Calculated properties

crystal, space group, case, theory, remark, result, observed
Ni₃Cd, "I4/mmm, #139", -, r2SCAN, -, density of states within about 0.2 eV of the Fermi level 0.779 states/eV per atom; spin polarisation near the Fermi level -53.17 %; largest spin moment on one atom 0.538 μB, -
Ba₆Ni₅O₁₅, "R32, #155", +1% biaxial strain in the (10-10) plane, PBEsol, -, volume 14 Å³ per atom, -
Ti4Ru, I4/m, -, LAK, -, density of states within about 0.2 eV of the Fermi level 1.202 states/eV per atom, -
RaSnF6, R-3, -, PBEsol, without LO-TO splitting, top optical phonon 552 cm⁻¹, -
pyrochlore scandium disilicate, -, +4.5% shear strain between [001] and [110], r2SCAN, -, mean electron mass 2.50 electron masses, -
Ca2GeAs2, Cmc21, -, HSE06, -, theoretical band gap 0.5 eV, -
ordered AlP₀.₇₅Sb₀.₂₅, "P4̄m2, #115", on the lattice of Al4As3Sb, r2SCAN, -, theoretical band gap 1.2 eV, -
CsRbMgI4, Cmmm, -, HSE06, -, volume 46 Å³ per atom, -
MgSc₂S₄ (magnesium scandium sulfide), "Fd3̄m, #227", -1.5% uniaxial strain along [001], PET-MAD-S 1.6 (machine-learned potential), -, volume 22 Å³ per atom, unstrained MgSc2S4 (Fd-3m): volume 21.43 Å³/atom (diffraction)
CuZnTe₂, "P3m1, #156", -, LDA, doubtful: it includes the strain energy of another functional's geometry, energy of formation -0.1 eV per atom, -
Mg₄CuGa, "I422, #97", +0.8% biaxial strain in the (110) plane, vdW-DF-cx, -, "density of states within about 0.2 eV of the Fermi level 0.365 states/eV per atom; mean in-plane stress, positive in tension 0.866 GPa", -
Bi₂TaSbO₈, "P2/c, #13", -, r2SCAN, -, volume 16 Å³ per atom, -
ZnTiCl₆, "Fm3̄m, #225", -, PBEsol, -, shear modulus (Hill average) 19.51 GPa; Young's modulus (Hill average) 51.43 GPa; elastic constant C11 84.45 GPa; elastic constant C12 28.44 GPa; elastic constant C44 15.27 GPa, -
ordered WSTe₀.₅Se₀.₅, "Imm2, #44", -, PBEsol, -, theoretical band gap 0.0 eV, -
LiZn2ScO4, I-4, -, MACE-MPA-0 (machine-learned potential), -, energy relative to the I-42m order -9.698 meV/atom, -
V₁₀CuAu, "C2/m, #12", +4.5% shear strain between [010] and [100], r2SCAN, -, theoretical band gap 0.0 eV, -
ordered Sn₀.₅Ge₁.₅Pb₃, "I4̄m2, #119", +1.5% biaxial strain in the (001) plane, r2SCAN, -, volume 36 Å³ per atom, -
ordered Ba₀.₂₅Sr₀.₇₅AuPb, "C2/m, #12", -, SevenNet-l3i5 (machine-learned potential), -, lowest optical phonon at the zone centre (negative if imaginary) 26.75 cm⁻¹, -
stannite-type Cu₂CdSiTe₄, -, -2.4% biaxial strain in the (110) plane, HSE06, -, lattice constant a 6.150 Å; lattice constant c 11.62 Å; density 5.886 g/cm³; mean distance to the nearest neighbour 2.566 Å; shortest distance from Cd to its first shell of neighbours 2.809 Å; longest distance from Cd to its first shell of neighbours 2.846 Å, "unstrained Cu2CdSiTe4 (tetragonal, I-42m): a = 6.073 Å, density 5.8811 g/cm³ (calculated from X-ray cell)"
Ca2AgSbS4, Imma, Imma order with 46% unlike pairs, WC, -, theoretical band gap 1.0 eV, -
CaZnSSe, P63mc, -, r2SCAN, -, mean electron mass 0.18 electron masses, -
C₄H₄GaI₃N₂, "P1̄, #2", -1.6% biaxial strain in the (001) plane, LDA, doubtful, hole mass (harmonic mean over directions) 1.916 m_e, -
AgTePSe, R3m, -, PBEsol, -, volume 27 Å³ per atom, -
CoNiSn, P-62m, -, r²SCAN+rVV10, -, density of states within about 0.2 eV of the Fermi level 0.945 states/eV per atom, -
Co₂PdPtNi₅, "P1̄, #2", P-1 order with 0% unlike pairs, PBEsol, doubtful: it relaxed to a cell whose proportions differ from the given one's by over 8%, volume 11 Å³ per atom, -
MnVSe3, P21/m, +2.25% biaxial strain in the (001) plane, HSE06, -, density of states within about 0.2 eV of the Fermi level 0.121 states/eV per atom; largest spin moment on one atom 4.067 μB, -
Al₂O (aluminum(I) oxide), "I4₁/amd, #141", -, HSE06, -, density of states within about 0.2 eV of the Fermi level 0.024 states/eV per atom, -
Sr₂SI₂, "R3̄m, #166", -, rVV10, -, bulk modulus 23 GPa, -
Fe3Cu, Cmcm, -, EAM (force field), -, volume 12 Å³ per atom, -
CuAl₂S₃I, "Cm, #8", +4.5% uniaxial strain along [100], r²SCAN+D4, -, volume 23 Å³ per atom, -
TiCoSi, "P6̄2m, #189", -4.5% biaxial strain in the (10-10) plane, r2SCAN, -, lattice constant c 3.537 Å; density 6.182 g/cm³; mean distance to the nearest neighbour 2.332 Å; shortest distance from Ti to its first shell of neighbours 2.485 Å; longest distance from Ti to its first shell of neighbours 3.201 Å; strain normal to the (10-10) plane 4.092 %, -
MnFe2PtNi2, Pmmm, -, SevenNet-l3i5 (machine-learned potential), doubtful: it relaxed to a cell whose proportions differ from the given one's by over 8%, volume 12 Å³ per atom, -